hexagonal ScPd2Ga (space group #194)
functional: WC
density of states within about 0.2 eV of the Fermi energy: 0.635 states/eV per atom

monoclinic Nb5Ga (space group #10), uniaxially strained by -1.5% along [100]
functional: r2SCAN
unit-cell parameter a: 4.405 Å
b-axis lattice constant: 3.463 Å
lattice constant c: 7.199 Å
crystal density: 8.484 g/cc
mean nearest-neighbour (NN) spacing: 2.796 Å
minimum distance from Nb to its nearest neighbors: 2.789 Å

orthorhombic HfSnO4 (space group #65), ε_biax = -0.75% in the (100) plane
functional: r2SCAN
volume per atom: 12.2 Å3/atom

tetragonal Pd4Zn2AgSn (space group #123)
functional: PBEsol
remark: without LO-TO splitting
highest optical phonon frequency at Γ: 207 cm-1

rhombohedral NaScSe2 (space group #166)
functional: r2SCAN
volume per atom: 23.0 Å3/atom

tetragonal HgZnSe2 (space group #115), at p = 6 GPa
functional: PBEsol
lowest q = 0 optical phonon frequency ν_opt (minus sign if imaginary): 16.68 cm-1

orthorhombic SrCa2Zn2 (space group #65)
functional: MACE-MPA-0 (machine-learned potential)
remark: without LO-TO splitting
highest optical phonon frequency at Γ: 156 cm-1

MgGeP2 (space group P-4m2), -1.5% uniaxial strain along [100]
functional: HSE06
volume per atom: 21.7 Å3/atom

alpha-cristobalite silica
functional: M05-2X
calculated electronic band gap: 10.54 eV
experiment: SiO2 (quartz, P3121): band gap = 9.0 eV (approximate)

tetragonal AgCd2TlSe4 (space group #121)
functional: rSCAN
remark: doubtful: it includes the strain energy of another functional's geometry
heat of formation: -0.49 eV atom⁻¹

trigonal NaScTe2 (space group #164)
functional: PBEsol
Debye temperature ΘD from the average sound velocity: 229.3 K

monoclinic zirconium molybdate (space group #15), uniaxially strained by -2.4% along [010]
functional: r2SCAN
unit-cell parameter a: 11.62 Å
b-axis lattice constant: 7.729 Å
lattice constant c: 7.483 Å
crystal density: 4.803 g/cc
mean nearest-neighbour (NN) spacing: 1.827 Å
minimum distance from Mo to its nearest neighbors: 1.684 Å
experiment: ZrMo2O8 (C2/c): a = 11.424, b = 7.93, c = 7.461 Å (single crystal, 293 K, single-crystal X-ray diffraction, on the paper's own axes); unstrained ZrMo2O8 (monoclinic, C2/c): density = 4.771 g/cm³ (powder, X-ray density, X-ray diffraction)

cubic CaIn3 (space group #225)
functional: HSE06
remark: doubtful
density of states within about 0.2 eV of the Fermi energy: 0.551 states/eV per atom
average vF: 9.619 10⁵ m/s

cubic CsK3AuCl3 (space group #221), ε_biax = +3% in the (111) plane
functional: r2SCAN
energy relative to the unstrained structure: 3.681 meV atom⁻¹
average in-plane stress (σxx + σyy)/2 (tensile > 0): 0.527 GPa

orthorhombic Cs2Sn2Cl5I (space group #38), under biaxial strain of +2% in the (001) plane, other dimensions fixed
functional: HSE06
lowest q = 0 optical phonon frequency ν_opt (minus sign if imaginary): -118.1 cm-1

Zr3S2Se4 (space group R3), -2% uniaxial strain along [0001]
functional: r²SCAN+D3(BJ)
unit-cell parameter a: 6.497 Å
lattice constant c: 17.89 Å
crystal density: 4.980 g/cc
mean nearest-neighbour (NN) spacing: 2.615 Å
minimum distance from Se to its nearest neighbors: 2.684 Å
longest center-to-vertex distance in the Se coordination polyhedron: 2.695 Å

rhombohedral Nb2Mo3Al (space group #166)
functional: PBEsol
remark: doubtful
polarization-averaged intraband plasma energy: 4.215 eV
free-carrier plasma energy in the c direction: 3.862 eV

A15 Nb3Si (space group Pm-3n), +1% uniaxial strain along [110]
functional: MS-PBEl
volume per atom: 16.5 Å3/atom
experiment: unstrained Nb3Si (Pm-3m): volume = 18.79 Å³/atom (diffraction)

rhombohedral Mg3ZnO4 (space group #166)
functional: PET-OMAD-S (machine-learned potential)
volume per atom: 9.5 Å3/atom

monoclinic HgPb2I4 (space group #12)
functional: PET-OMAD-S (machine-learned potential)
bulk modulus K: 6 GPa

orthorhombic SnCSi6 (space group #25)
functional: PET-OMat-S (machine-learned potential)
bulk modulus K: 87 GPa

hexagonal Ta2TiB6 (space group #191)
functional: PBEsol
ρ(300 K): 5.6 μΩ·cm

tetragonal Y3Fe2Cd (space group #123)
functional: PBEsol
transverse wave speed cT in a polycrystalline solid: 1.989 km s⁻¹
Debye temperature ΘD from the average sound velocity: 241.5 K

tetragonal SnGe3 (space group #115)
functional: r2SCAN
density of states within about 0.2 eV of the Fermi energy: 0.030 states/eV per atom

cubic NiCuTe (space group #216), ε_biax = -3% in the (001) plane
functional: r²SCAN+SOC
density of states within about 0.2 eV of the Fermi energy: 0.503 states/eV per atom
average vF: 5.791 10⁵ m/s
energy relative to the unstrained structure: 7.110 meV atom⁻¹
average in-plane stress (σxx + σyy)/2 (tensile > 0): -2.067 GPa

RuB2 (space group Pmmn), +1% biaxial strain in the (100) plane, other dimensions held
functional: HISS
remark: without LO-TO splitting
highest optical phonon frequency at Γ: 859 cm-1

Ga2Al3P3Sb2 (space group R3m)
functional: SevenNet-l3i5 (machine-learned potential)
GH: 30.38 GPa
E_Hill: 78.59 GPa
C11: 106.6 GPa
C12: 41.44 GPa
C13: 39.27 GPa
C33: 118.2 GPa

tetragonal NaCu2VSe4 (space group #111)
functional: r²SCANh
calculated minimum direct band gap: 1.747 eV

tetragonal CuIn2PS2 (space group #119)
functional: r2SCAN
remark: doubtful: the gap is so narrow that the bands may be inverted
mh* (harmonic average over directions): 0.172 m₀

trigonal TaMoInC (space group #164)
functional: HSE06
heat of formation: -0.27 eV atom⁻¹

cubic YZrPtPd (space group #216)
functional: PBEsol
lowest q = 0 optical phonon frequency ν_opt (minus sign if imaginary): 49.90 cm-1

CrCu5 (space group Cmmm)
functional: PBEsol
remark: not the ground state
heat of formation: 0.18 eV atom⁻¹